Simulation summary

[MS2] hcp Hf: D(E) averaged from about 0.2 eV below to about 0.2 eV above EF = 0.749 states/eV per atom, average electron speed at the Fermi level = 3.839 10⁵ m/s
[rigid-ion Morse (force field)] rhombohedral BaTiO3 (remark: doubtful): V/N = 12.8 Å³/atom; vs measured: volume 12.85 Å³/atom (diffraction)
[revPBE] CsS2 (I4/mmm, No. 139): V/N = 40.2 Å³/atom
[PBEsol on HSE06 bands + SOC] AlBN2 (Cm, No. 8), +0.5% biaxial strain in the (001) plane: electron mobility (directional average, 300 K) = 147.3 cm² V⁻¹ s⁻¹, average electron mobility μe parallel to the strain plane at room temperature = 171.6 cm² V⁻¹ s⁻¹, μe at room temperature (⊥ strained plane) = 98.59 cm² V⁻¹ s⁻¹
[LDA] SrHgO2 (R-3m), -0.75% biaxial strain in the (0001) plane: strain energy = 0.723 meV/atom, mean in-plane stress (negative in compression) = -0.838 GPa
[r²SCAN] CaCN2 (R-3m, No. 166), at 20 GPa: volume strain εV = -17.51 %
[GGA-PBEsol] hcp La (P6_3/mmc, No. 194), at 2 GPa: D(E) averaged from about 0.2 eV below to about 0.2 eV above EF = 1.695 states/eV per atom, free-carrier plasma energy averaged over all directions = 5.798 eV, free-carrier plasma energy in the ab plane = 5.563 eV, c-axis Drude plasma frequency = 6.240 eV, (ρλ)_avg over directions = 7.582 10⁻¹⁶ Ω m², bulk resistivity × MFP, basal plane = 8.109 10⁻¹⁶ Ω m²
[GGA-PBEsol] TaGa3 (I4/mmm, No. 139): D(E) averaged from about 0.2 eV below to about 0.2 eV above EF = 0.194 states/eV per atom, average electron speed at the Fermi level = 3.749 10⁵ m/s, free-carrier plasma energy averaged over all directions = 2.704 eV, c-axis Drude plasma frequency = 2.670 eV, (ρλ)_avg over directions = 35.41 10⁻¹⁶ Ω m², bulk resistivity × MFP, basal plane = 38.12 10⁻¹⁶ Ω m²
[LDA] BAlP2 (P3m1, No. 156): calculated minimum direct band gap = 1.309 eV
[GGA-PBEsol] TiTaRhAl (P4mm): lowest q = 0 optical phonon frequency ν_opt (minus sign if imaginary) = 116.8 cm⁻¹, ρph(300 K) in the ab plane = 38.70 micro-ohm cm, ρc (phonon-limited, 300 K) = 47.27 micro-ohm cm, λ = 0.422, mean free path of electrons at room temperature = 4.291 nm
[LDA] rhombohedral Sb (R-3m), at 1 GPa (remark: doubtful): D(E) averaged from about 0.2 eV below to about 0.2 eV above EF = 0.074 states/eV per atom
[GGA-PBEsol] NaSbF6 (Fm-3m, No. 225), at 1.5 GPa (remark: doubtful): harmonic average of the effective mass of holes over crystal directions = 4.632 m_0